Calculations on a substitutional indium impurity at the aluminum site (site 2 of 3) in monoclinic GaAlP2 (#5) (1 out of 9) with r²SCAN yield a cell parameter a of 5.487 Å, a lattice parameter b of 16.47 Å, a unit-cell parameter c of 5.490 Å, a mean distance between the dopant and its 4 nearest neighbours of 2.508 Å and a change in average atomic volume of 1.262 %.

Calculations on N substituting for O (4-fold site) in La2Ni2O5 (C2/c) (1 in 20) with r²SCAN yield a cell parameter a of 7.825 Å, a lattice parameter b of 7.719 Å, a unit-cell parameter c of 7.461 Å, a mean distance between the dopant and its 2 nearest neighbours of 1.877 Å and a change in average atomic volume of -0.813 %.

With r²SCAN+D3(BJ), we obtain for a substitutional tellurium impurity at the selenium site (site 5 of 5) in monoclinic TiPt3S3Se5 (#8) (1 out of 10) a cell parameter a of 23.22 Å, a lattice parameter b of 3.622 Å, a unit-cell parameter c of 6.166 Å, a mean distance between the dopant and its 3 nearest neighbours of 2.635 Å and a change in average atomic volume of 1.669 %.

With PBEsol, we obtain for a (100) film of Ru3CoAl4 (about 8 Å thick ({110} on the underlying cubic axes)) a cell parameter a of 4.156 Å, a lattice parameter b of 11.81 Å, an average distance from each atom to its closest neighbor of 2.514 Å and a thickness d from the bottommost to the topmost atom of 6.279 Å.

With r²SCAN, we obtain for rhombohedral Ag2B2MnO6 (#148) a cell parameter a of 4.821 Å and a unit-cell parameter c of 17.22 Å.

With HSE06, we obtain for hexagonal tricalcium silicate (#186) a cell parameter a of 7.191 Å and a unit-cell parameter c of 5.495 Å.

With HSE06, we obtain for a substitutional tin impurity at the germanium site in monoclinic potassium germyl (#11) (1 out of 6) a cell parameter a of 4.872 Å, a lattice parameter b of 5.490 Å, a unit-cell parameter c of 7.043 Å, a mean distance between the dopant and its 3 nearest neighbours of 1.803 Å and a change in average atomic volume of 2.255 %.

With r²SCAN, we obtain for a substitutional gold impurity at the rhodium site (site 2 of 3) in orthorhombic Sr2Rh4InAs3 (#21) (1 out of 12) a cell parameter a of 6.238 Å, a lattice parameter b of 6.066 Å, a unit-cell parameter c of 10.39 Å, a mean distance between the dopant and its 4 nearest neighbours of 2.633 Å and a change in average atomic volume of 1.916 %.

Calculations on a substitutional phosphorus impurity at the oxygen site (5-fold site) in perovskite lanthanum scandate (x_P = 8.33%) with HSE06 yield a cell parameter a of 5.967 Å, a lattice parameter b of 8.209 Å, a unit-cell parameter c of 5.803 Å, a mean distance between the dopant and its 2 nearest neighbours of 2.464 Å and a change in average atomic volume of 7.034 %.

Calculations on orthorhombic Ga8P3As3Sb2 (#38) with r²SCAN yield a cell parameter a of 4.033 Å, a lattice parameter b of 8.068 Å and a unit-cell parameter c of 22.79 Å.

Calculations on Cd substituting for Au (next to 6 Ag and 6 Au) in Au7Ag2 (P-31m) (1 in 21) with r²SCAN yield a cell parameter a of 5.009 Å, a unit-cell parameter c of 7.265 Å, a mean distance between the dopant and its 12 nearest neighbours of 2.910 Å and a change in average atomic volume of 0.558 %.

Calculations on tetragonal Au4Cu4Sn (#87) with PBEsol yield a cell parameter a of 7.986 Å, a unit-cell parameter c of 4.342 Å, a density ρ of 13.92 g/cm^3, an average distance from each atom to its closest neighbor of 2.520 Å and a min. internuclear distance of 2.354 Å.

Calculations on a substitutional mercury impurity at the cadmium site (site 2 of 2) in trigonal Mg2CdZnS4 (#156) (1 out of 6) with r²SCAN yield a cell parameter a of 3.988 Å, a unit-cell parameter c of 26.21 Å, a mean distance between the dopant and its 4 nearest neighbours of 2.534 Å and a change in average atomic volume of 0.091 %.

With r²SCAN, we obtain for cubic HfRhCuZn (#216) a cell parameter a of 6.213 Å.

Calculations on a substitutional indium impurity at the gallium site in cubic La5Ru3Ga2 (#199) (1 out of 8) with r²SCAN yield a cell parameter a of 9.934 Å, a mean distance between the dopant and its 3 nearest neighbours of 2.814 Å and a change in average atomic volume of 0.970 %.

With r²SCAN, we obtain for a substitutional oxygen impurity at the nitrogen site (site 2 of 4) in trigonal In3GaN4 (#156) (1 out of 16) a cell parameter a of 3.465 Å, a unit-cell parameter c of 11.31 Å, a mean distance between the dopant and its 4 nearest neighbours of 2.204 Å and a change in average atomic volume of 0.744 %.

Calculations on a substitutional indium impurity at the gallium site in rhombohedral Sc4Pt3Ga (#166) (1 out of 4) with r²SCAN yield a cell parameter a of 4.680 Å, a unit-cell parameter c of 23.04 Å, a mean distance between the dopant and its 14 nearest neighbours of 3.065 Å and a change in average atomic volume of 1.091 %.

With PBEsol, we obtain for a substitutional hafnium impurity at the uranium site (18-fold site) in hexagonal U2Ni12P7 (#174) (1 out of 4) a cell parameter a of 8.935 Å, a unit-cell parameter c of 3.614 Å, a mean distance between the dopant and its 18 nearest neighbours of 2.936 Å and a change in average atomic volume of -1.026 %.

In the lab, UNi5 (F-43m) shows a = 6.796 Å (single crystal, single-crystal diffraction). Calculations on UNi5 (F-43m) with r²SCAN yield a cell parameter a of 6.696 Å.

Calculations on a substitutional cobalt impurity at the copper site in tetragonal PdCuAl2 (#123) (1 out of 8) with r²SCAN yield a cell parameter a of 4.221 Å, a unit-cell parameter c of 3.033 Å, a mean distance between the dopant and its 8 nearest neighbours of 2.536 Å and a change in average atomic volume of -0.697 %.

Calculations on monoclinic Zr3Au2Zn4 (#12) with r²SCAN yield a cell parameter a of 9.800 Å, a lattice parameter b of 4.492 Å, a unit-cell parameter c of 8.346 Å, a density ρ of 9.869 g/cm^3, an average distance from each atom to its closest neighbor of 2.692 Å and an interaxial angle β in the conventional cell of 121.7 degrees.

With r²SCAN, we obtain for a substitutional nickel impurity at the boron site in dolomite-type MnB2SnO6 (1 out of 8) a cell parameter a of 4.794 Å, a unit-cell parameter c of 15.15 Å, a mean distance between the dopant and its 3 nearest neighbours of 1.900 Å and a change in average atomic volume of -0.323 %.

Calculations on hexagonal LiBa2AgP2 (#187) with HSE06 yield a cell parameter a of 4.503 Å, a unit-cell parameter c of 8.809 Å, a density ρ of 4.845 g/cm^3, an average distance from each atom to its closest neighbor of 2.865 Å and a min. internuclear distance of 2.600 Å.

Calculations on a substitutional mercury impurity at the indium site (site 3 of 3) in monoclinic In2AlAs3 (#5) (x_Hg = 8.33%) with r²SCAN yield a cell parameter a of 13.36 Å, a lattice parameter b of 5.953 Å, a unit-cell parameter c of 8.412 Å, a mean distance between the dopant and its 4 nearest neighbours of 2.634 Å and a change in average atomic volume of -0.095 %.